crystal & symmetry & system & functional & remark & result & measured \\
\hline
NaMg₆AlGe₃O₁₄HF & P1̄ & - & r2SCAN meta-GGA & - & modulus of rigidity (G) 42 GPa; modulus of elasticity 106 GPa & - \\
Ni₂MoV₅ & P4̄m2 & - & r2SCAN meta-GGA & - & magnetization M 0.20 μ_B/atom & - \\
Ni2Cu2Zn3Ge & Pn-3m & - & HSE06 hybrid DFT & - & density 8.56 g cm⁻³; energy above the convex hull of competing phases 46 meV per atom & - \\
LiCu2SbS4 & I-42m & - & HSE06 hybrid DFT & - & theoretical electronic band gap 1.51 eV & - \\
Ru₃Zr₁₀N₆ & I4/mmm & (110) surface plane & r2SCAN meta-GGA & - & WF 3.24 eV & - \\
InKSe & P6₃mc & - & r2SCAN+rVV10 & - & enthalpy of formation -0.85 eV per atom & - \\
GaNaGeO₄ & Pna2₁ & (100) surface plane & r2SCAN meta-GGA & - & E_vac − E_VBM 6.36 eV & - \\
Bi₂SrO₂F₄ & I4/mmm & - & HSE06 hybrid DFT & - & theoretical lowest direct bandgap 4.56 eV & - \\
LiAlC & R-3m & - & RPA on RPBE's orbitals, for r2SCAN+rVV10's lowest face & - & surface energy in the random phase approximation 0.58 J m-2 & - \\
(H3O)2(N2O4)(NO3)2 & P-1 & - & HSE06 hybrid DFT & - & theoretical electronic band gap 4.36 eV & - \\
Mg₃TeO₆ & R3̄ & - & derived from HSE06, and from the study of self-trapping (r2SCAN, with the carrier's self-interaction removed), with any spin-orbit correction & - & theoretical bandgap with any SOC correction, minus the depth of the electron polaron level 3.13 eV & - \\
IrCa₂As & Cmcm & - & r2SCAN+rVV10 & - & enthalpy of formation -0.86 eV per atom & - \\
LiGdHg22Cd8S32 & P-42m & - & HSE06 hybrid DFT & - & theoretical electronic band gap 1.08 eV & - \\
SnRuMg & Cmcm & - & r2SCAN meta-GGA & - & magnetization M 0.00 μ_B/atom & - \\
CeIn₄Al₃B₈O₂₄ & R3̄ & neutral oxygen monovacancy (VO), O-rich & HSE06 hybrid DFT & - & defect formation energy 4.70 eV & - \\
Hf₈CuC₄S₈ & P3m1 & - & r2SCAN meta-GGA & - & volume per atom 17.8 Å^3/atom & - \\
Mo₃Zn₂O₈ & P6₃mc & (101̄2) surface plane & r2SCAN meta-GGA & may be polar & surface energy 1.41 J m-2 & - \\
V₇Ti₁₆CuO₄₀ & P1̄ & - & r2SCAN+U & - & bulk modulus K 187 GPa & - \\
Al₂BeSiO₆ & Pmna & (012) surface plane & r2SCAN meta-GGA & - & E_vac − E_VBM 6.81 eV & - \\
anhydrite (CaSO4) & Cmcm & - & AFQMC on the volume (with the RPA's size correction) & - & AFQMC atomic volume 12.64 Å^3/atom; relative AFQMC correction to the equilibrium volume 1.2 %; bulk modulus from auxiliary-field quantum Monte Carlo 68 GPa & volume = 12.71 Å³/atom (diffraction), bulk modulus = 56.1 GPa (anhydrite, adiabatic) \\
LaSrPTe & R3m & - & HSE06+D3 & - & enthalpy of formation -1.83 eV per atom & - \\
Ge₃As₂Te₆ & R3̄m & - & vdW-DF3-opt2 & - & density 6.29 g cm⁻³; energy above the convex hull of competing phases 8 meV per atom & density = 6.29 g/cm³ (trigonal, X-ray density) \\
Nb₄Tl₂O₁₁ & P2₁/m & (100) surface plane, against: water & HSE06, as a correction to r2SCAN & - & E_vac − E_VBM (HSE06) 6.22 eV; electron affinity χ calculated with HSE06 2.88 eV & - \\
La2MgMnO6 & P21/c & - & r2SCAN+U & - & magnetization M 0.00 μ_B/atom & - \\
HfGaCuS₃ & Cmcm & - & DD-r2SCANH with spin-orbit coupling & - & theoretical electronic band gap 1.39 eV & - \\
antifluorite K2O & Fm-3m & - & r2SCAN meta-GGA & - & volume per atom 21.5 Å^3/atom & volume = 22.22 Å³/atom (diffraction) \\
VCo₃N₄ & P4̄3m & - & r2SCAN meta-GGA & - & theoretical electronic band gap 0.00 eV & - \\
AlN & F4̄3m & - & r2SCAN meta-GGA & - & modulus of rigidity (G) 134 GPa; modulus of elasticity 331 GPa & AlN (P63mc): shear modulus = 130 GPa (polycrystal, ultrasonic), Young's modulus = 300 GPa (technical ceramic, density 3.0 g/cm3) \\
Ca2BiVO6 & Cmc21 & - & r2SCAN meta-GGA & - & bulk modulus K 69 GPa & - \\
Ta₂Ba₄S₉ & C2/c & - & r2SCAN meta-GGA & - & theoretical electronic band gap 1.71 eV & - \\
GaMg₂NaTe₄ & Pc & - & HSE06 hybrid DFT & - & theoretical lowest direct bandgap 2.37 eV; theoretical band gap with SOC 2.13 eV & - \\
Al₂In₂Si₁₁C₁₁O₆ & P3m1 & - & r2SCAN+rVV10 & - & enthalpy of formation -0.94 eV per atom & - \\